revPBE predicts that ordered In₀.₅Al₀.₅N (space group No. 156) (+1% biaxial strain in the (0001) plane) has a V/N of 13.8 Å³/atom.
LDA predicts that NbW₅ (space group No. 65) has a volumetric mass density of 17.80 g cm⁻³, a ⟨d_NN⟩ of 2.718 Å, an a-axis length of 3.157 Å, a lattice constant b of 13.40 Å, a c-axis lattice parameter of 4.466 Å and a mean distance between the tungsten site and the 8 closest atoms of 2.732 Å.
PET-OMat-S (machine-learned potential) predicts that TiMoN (space group No. 156) has a lowest zone-center optical phonon frequency (negative if imaginary) of 169.7 cm-1.
PBE predicts that InGa2BAs4 (space group P3m1) has a formation energy of -0.01 eV per atom.
PBEsol gives SnPbGe₂ (space group No. 115) a volumetric mass density of 6.512 g cm⁻³, a ⟨d_NN⟩ of 2.678 Å, an a-axis length of 4.392 Å, a c-axis lattice parameter of 6.227 Å and a mean distance between the lead site and the 4 closest atoms of 2.720 Å.
PET-OMat-S (machine-learned potential) gives Au₂BiS₃ (space group No. 14) a lowest zone-center optical phonon frequency (negative if imaginary) of 20.62 cm-1.
PBEsol gives cubic PbHfO₃ a V/N of 13.8 Å³/atom. When PbHfO3 (Pbam) is measured, the volume is 14.10 Å³/atom (100 K, diffraction).
r2SCAN predicts that CdZn3Se2Te2 (space group Pm) (-2.4% biaxial strain in the (001) plane) has a longest Te–X distance (X = first-shell neighbor) of 2.790 Å and a strain component in the direction normal to (001) of 1.982 %.
mBJ predicts that Mg₄PbSiO₈ (space group No. 216) (+3% biaxial strain in the (111) plane, other dimensions held) has a calculated E_gap of 2.74 eV.
PBE gives CdZnSiO₄ (space group No. 26) (at 4 GPa) an a-axis length of 2.859 Å, a lattice constant b of 5.216 Å, a c-axis lattice parameter of 9.511 Å, a volumetric mass density of 6.319 g cm⁻³, a ⟨d_NN⟩ of 1.909 Å and a mean distance between the silicon site and the 6 closest atoms of 1.840 Å.
CHGNet 0.3.0 (machine-learned potential) gives B2 AuZn (space group Pm-3m) a V/N of 16.3 Å³/atom. When it is measured, the volume is 15.48 Å³/atom (diffraction).
revPBE gives cadmoselite (CdSe) a Voigt–Reuss–Hill shear modulus of 14.88 GPa, an E_Hill of 39.81 GPa, a c11 of 62.13 GPa, a c12 of 33.44 GPa and a c13 of 26.98 GPa. As measured, it has a shear modulus of 15.3 GPa, a Young's modulus of 42 GPa, a C11 of 74.1 GPa (hexagonal, single crystal, 298 K), a C12 of 46.09 GPa (wurtzite, single crystal, 298 K, adiabatic) and a C13 of 39.3 GPa (at room temperature, on a single crystal).
PET-OMAD-S (machine-learned potential) gives PbGe₄Se₃Te₂ (space group No. 160) a V/N of 24.7 Å³/atom.
r2SCAN gives ZrTiO4 (space group Cmmm) (-1.5% uniaxial strain along [001]) a calculated E_gap of 2.42 eV. Experiment gives unstrained ZrTiO4 (alloy, Pbcn) a band gap of 3.65 eV (diffuse reflectance at room temperature).
r2SCAN gives Ba₂InVO₆ (space group No. 123) (on the lattice of Ba2InNbO6) a DOS within ~0.2 eV of E_F of 0.093 states/eV per atom.
PET-OMAD-S (machine-learned potential) gives InLiO (space group P4/mmm) (+4.5% biaxial strain in the (110) plane) a strain energy E_s of 20.96 meV atom⁻¹ and a direction-averaged in-plane stress σ_ip (positive for tension) of 5.155 GPa.
r2SCAN+D3(BJ) gives W₂Ta₃ (space group No. 69) a DOS within ~0.2 eV of E_F of 0.843 states/eV per atom.
optB88-vdW gives HfW₂Ge₃Si₃ (space group No. 107) a formation energy of -0.07 eV per atom.
SevenNet-l3i5 (machine-learned potential) predicts that trigonal Te (space group No. 154) (-1.6% uniaxial strain along [1-100]) has a strain energy E_s of 0.200 meV atom⁻¹ and a stress along the uniaxial loading direction (positive for tension) of -0.113 GPa.
PBE gives AgZr₂ (space group No. 139) (on the lattice of CuZr2) a ⟨d_NN⟩ of 2.913 Å and a mean distance between the silver site and the 12 closest atoms of 3.018 Å.
PBEsol predicts that AlGa3O6 (space group Cm) (+2% biaxial strain in the (010) plane, other dimensions held) has a ⟨d_NN⟩ of 1.880 Å, a min. O–1NN distance of 1.850 Å and a longest O–X distance (X = first-shell neighbor) of 2.090 Å.
PBEsol predicts that KLaNbRuO₆ (space group No. 216) (-3% uniaxial strain along [111]) (remark: doubtful) has a net magnetic moment μ of 0.06 Bohr magnetons per atom.
PBE predicts that TaW₂N₃ (space group No. 12) (at 7.5 GPa) has an a-axis length of 5.407 Å, a lattice constant b of 9.352 Å, a c-axis lattice parameter of 5.183 Å, a volumetric mass density of 15.80 g cm⁻³, a ⟨d_NN⟩ of 2.145 Å and a mean distance between the tungsten site and the 6 closest atoms of 2.206 Å.
r2SCAN gives ordered Rb₀.₆Na₀.₄Br (space group No. 139) a hole effective mass (harmonic mean over directions) of 1.724 m_e.